Computed values

Compound; Symmetry; System; Method; Remark; Result; lab value
rhombohedral ordered MoS₀.₅Se₀.₅Te; No. 160; -; r²SCAN+D3(BJ); -; "lattice parameter a 3.385 Å; lattice parameter c 39.78 Å; ρ 7.044 g cm⁻³; mean nearest-neighbor separation 2.558 Å"; -
MnFePb2; P4/mmm; -; DFT (PBEsol); -; "ρ 11.23 g cm⁻³; mean nearest-neighbor separation 2.942 Å; lattice parameter a 4.605 Å; lattice parameter c 3.663 Å; Pb-site bond length averaged over the 8 nearest neighbours 2.942 Å"; -
orthorhombic Na₃PuO₄; No. 69; -; PET-OMat-S (machine-learned potential); -; atomic volume 14 Å3/atom; volume = 13.32 Å³/atom (298 K, diffraction)
tetragonal Zr₄Ti₄CdAg₃; No. 107; -; HSE06 hybrid DFT; -; formation energy per atom 0.0 eV/atom; -
tetragonal Sr₄Sn₃O₁₀; No. 139; +2.4% biaxial strain in the (100) plane, other dimensions held; MACE-MPA-0 (machine-learned potential); -; "energy difference ΔE with respect to the unstrained lattice 15.38 meV/atom; mean biaxial stress (tension positive) 6.606 GPa"; -
Ta5WNb6; Immm; -; r2SCAN meta-GGA; -; B0 196 GPa; -
tetragonal Ag₈Ni; No. 139; +3% biaxial strain in the (001) plane; r2SCAN meta-GGA; -; "lattice parameter a 8.871 Å; lattice parameter c 3.814 Å; ρ 10.20 g cm⁻³; mean nearest-neighbor separation 2.791 Å; smallest first-neighbour distance of silver 2.774 Å; distance from Ag to its farthest first-shell neighbor 3.023 Å"; -
tetragonal ScAgZn₆; No. 123; -; SevenNet-0 (machine-learned potential); doubtful: it relaxed to a cell whose proportions differ from the given one's by over 8%; lowest optical phonon frequency at Γ (imaginary shown as negative) 39.10 1/cm; -